With PBEsol, we obtain for a sheet of W2MoReSe8 an average distance from each atom to its closest neighbor of 2.513 Å, a distance between the outermost atomic planes of 3.355 Å, a unit-cell parameter a of 3.286 Å, a lattice constant b of 11.26 Å and a mean interatomic distance between selenium and its 3 nearest neighbouring atoms of 2.518 Å. With PBE, we obtain for V_Li^{×} (site 1 of 2) in Li4GeSiS6 in Cm (supercell of 36 atoms) a net μ_spin per cell of 1 Bohr magnetons and a largest local spin magnetic moment μ_spin of 0.208 Bohr magnetons. Calculations on Sr2PbO4-type Cd2SnO4 with PBEsol yield a unit-cell parameter a of 5.578 Å, a lattice constant b of 9.919 Å, a unit-cell edge length c of 3.199 Å, a ρ of 7.646 g/cm3, an average distance from each atom to its closest neighbor of 2.132 Å and a shortest nearest-neighbor distance of 2.059 Å. Experiment gives it a = 5.546, b = 9.888, c = 3.193 Å (diffraction, on the paper's own axes). Calculations on YNbO4 in P2/c with PBE0@PBE yield a theoretical smallest valence-to-conduction band gap at the same k-point of 6.461 eV. In experiments on YNbO4 (C2/c), the optical gap is 4.4 eV (luminescence excitation spectrum). Calculations on CaCd2C3N6 in C2/m with PBEsol yield a volume of 13 Å³ per atom. With PBE+D3(BJ), we obtain for In3GaSe4 in Pm an E_form of -0.5 eV per atom. With PBE, we obtain for Li2Al2Si3GeO12 in P1 a ρ of 3.356 g/cm3, an average distance from each atom to its closest neighbor of 1.712 Å, a unit-cell parameter a of 5.324 Å, a lattice constant b of 6.422 Å, a unit-cell edge length c of 6.505 Å and a mean interatomic distance between germanium and its 4 nearest neighbouring atoms of 1.758 Å. Calculations on the HfVN2(11-20) surface in P-6m2 (t_film = 7.3 Å) with PBEsol yield a surface energy σ of 2.4 J/m2. Calculations on the hcp Sr(10-10) surface (t_film = 14.5 Å) with r2SCAN yield a surface energy σ of 0.4 J/m2. Calculations on Ba2SrHfTi2O9 in Cmmm with LDA (remark: doubtful: it includes the strain energy of another functional's geometry) yield an E_form of -3.5 eV per atom. With LDA, we obtain for the B2NP(11-20) surface in R3m (t_film = 8.7 Å) an IP of 5.1 eV. Calculations on the Ga3PAsSb(010) surface in Cm (t_film = 4.1 Å) with PBE yield a CBM depth below vacuum of 3.8 eV. Calculations on NiCu2Zn in P4/mmm with PBE yield an electronic density of states near the Fermi level (within about 0.4 eV) of 0.326 states/eV per atom. Calculations on Ga3Al2P5 in Cm with GFN1-xTB (tight binding) yield a volume of 22 Å³ per atom. Calculations on an atomically thin sheet of 3R-MoS2 (1L nanosheet) with PBE yield a theoretical smallest valence-to-conduction band gap at the same k-point of 1.764 eV. With LAK, we obtain for a sheet of MoW3S8 an IP of 6.0 eV. Calculations on a neutral N vacancy (next to 2 Hf, 2 Nb and 2 Zr) in Hf2Zr3NbN6 in P2/m (24-atom cell) with RPBE yield an electronic density of states near the Fermi level (within about 0.4 eV) of 0.327 states/eV per atom. Calculations on ScTaRu2 in Fm-3m with PBEsol yield a theoretical band gap of 0.0 eV. Calculations on Pt_i^{×} in Sn3PtSe8 in P2/m (24-atom supercell, elemental reference states) with r2SCAN+D3(BJ) yield a ΔEf of 1.1 eV. With PET-OMat-S+D3(BJ) (machine-learned potential), we obtain for Ga4AlP2As3 in R3m a single-crystal elastic constant C44 of 37.19 GPa, a Poisson's ratio (Hill) of 0.257, a theoretical Vickers hardness (Hv, empirical model) of 6.404 GPa, an isotropic aggregate VP of 5.357 km s⁻¹, an aggregate shear-wave velocity VS of 3.064 km s⁻¹ and a θD^el of 362.9 K. With revPBE, we obtain for TiVC2 in R-3m an electronic density of states near the Fermi level (within about 0.4 eV) of 0.401 states/eV per atom. Calculations on Ti2GaC MAX phase with WC yield an electronic density of states near the Fermi level (within about 0.4 eV) of 0.379 states/eV per atom. With r2SCAN+rVV10, we obtain for the MgZnO2(010) surface in Pmc2_1 (t_film = 11.2 Å) a surface energy σ of 1.6 J/m2. With MACE-MPA-0 (machine-learned potential), we obtain for V_O^{×} (3-fold site) in a sheet of PdSeO3 (20-atom supercell, elemental reference states) a ΔEf of 2.4 eV.